MnFe2Co3 (Cmmm, #65)
functional: DFT (r2SCAN)
maximum on-site magnetic moment: 3.27 μB
magnetisation μ0M: 2.36 T
modulus of the electron spin polarization P(EF): 81 %
ferromagnetic stabilization energy relative to the lowest competing magnetic order: 180 meV per magnetic atom

MnIr2 (Pnma)
functional: DFT (r2SCAN)
maximum on-site magnetic moment: 3.43 μB
magnetisation μ0M: 0.00 T
modulus of the electron spin polarization P(EF): 0.0 %
ferromagnetic stabilization energy relative to the lowest competing magnetic order: -165.9 meV per magnetic atom

CeNi4B (P6/mmm)
functional: DFT (r2SCAN)
remark: the magnetic order is undecided
maximum on-site magnetic moment: 0.16 μB
magnetisation μ0M: 0.02 T
modulus of the electron spin polarization P(EF): 8 %
ferromagnetic stabilization energy relative to the lowest competing magnetic order: 0.0 meV per magnetic atom

double perovskite LiLa2RuO6
functional: DFT (r2SCAN)
maximum on-site magnetic moment: 1.55 μB
magnetisation μ0M: 0.00 T
ferromagnetic stabilization energy relative to the lowest competing magnetic order: -18 meV per magnetic atom
lab value: ordered moment = 2.2 μB (powder, for Ru, neutron diffraction)

CrSbSe (P213, #198)
functional: DFT-PBE
maximum on-site magnetic moment: 2.85 μB
magnetisation μ0M: 0.54 T
ferromagnetic stabilization energy relative to the lowest competing magnetic order: 51 meV per magnetic atom

TiTeI (C2/m)
functional: r2SCAN+rVV10
remark: the magnetic order is undecided
maximum on-site magnetic moment: 0.92 μB
magnetisation μ0M: 0.13 T
modulus of the electron spin polarization P(EF): 100 %
ferromagnetic stabilization energy relative to the lowest competing magnetic order: 1 meV per magnetic atom

ZnNi(CN)2 (P3m1, #156)
functional: DFT (r2SCAN)
remark: the magnetic order is undecided
maximum on-site magnetic moment: 0.77 μB
magnetisation μ0M: 0.00 T
modulus of the electron spin polarization P(EF): 0.0 %
ferromagnetic stabilization energy relative to the lowest competing magnetic order: -3 meV per magnetic atom

Cr3V2O8 (P1, #1)
functional: DFT (r2SCAN)
maximum on-site magnetic moment: 2.33 μB
magnetisation μ0M: 0.00 T
ferromagnetic stabilization energy relative to the lowest competing magnetic order: -37 meV per magnetic atom

Na2Sr2Ir2O9 (P321, #150)
functional: DFT (r2SCAN)
maximum on-site magnetic moment: 0.96 μB
magnetisation μ0M: 0.00 T
ferromagnetic stabilization energy relative to the lowest competing magnetic order: -156 meV per magnetic atom

CuFeO3 (Imm2, #44)
functional: DFT (r2SCAN)
maximum on-site magnetic moment: 3.43 μB
magnetisation μ0M: 0.00 T
modulus of the electron spin polarization P(EF): 0.0 %

LuV2Si2C (P4/mmm)
functional: DFT (r2SCAN)
remark: the magnetic order is undecided
maximum on-site magnetic moment: 0.24 μB
magnetisation μ0M: 0.00 T
modulus of the electron spin polarization P(EF): 0.0 %
ferromagnetic stabilization energy relative to the lowest competing magnetic order: -3.8 meV per magnetic atom

MgMn6In2Ga2Sn2 (P6/mmm)
functional: DFT (r2SCAN)
maximum on-site magnetic moment: 3.57 μB
magnetisation μ0M: 0.00 T
modulus of the electron spin polarization P(EF): 0.0 %
ferromagnetic stabilization energy relative to the lowest competing magnetic order: -52 meV per magnetic atom

LiNiPO4 (Pc)
functional: r2SCAN+U
maximum on-site magnetic moment: 1.67 μB
magnetisation μ0M: 0.00 T
ferromagnetic stabilization energy relative to the lowest competing magnetic order: -4 meV per magnetic atom
lab value: LiNiPO4 (olivine, Pnma): ordered moment = 2.2 μB (for Ni)

FeB2O4 (R-3, #148)
functional: r2SCAN+U
maximum on-site magnetic moment: 3.34 μB
magnetisation μ0M: 0.00 T
ferromagnetic stabilization energy relative to the lowest competing magnetic order: -11 meV per magnetic atom

Heusler Fe2VSi
functional: DFT (r2SCAN)
maximum on-site magnetic moment: 1.45 μB
magnetisation μ0M: 0.00 T
modulus of the electron spin polarization P(EF): 0.0 %

Ca2CrOsO6 (R3, #146)
functional: DFT (r2SCAN)
maximum on-site magnetic moment: 2.38 μB
magnetisation μ0M: 0.00 T
ferromagnetic stabilization energy relative to the lowest competing magnetic order: -61 meV per magnetic atom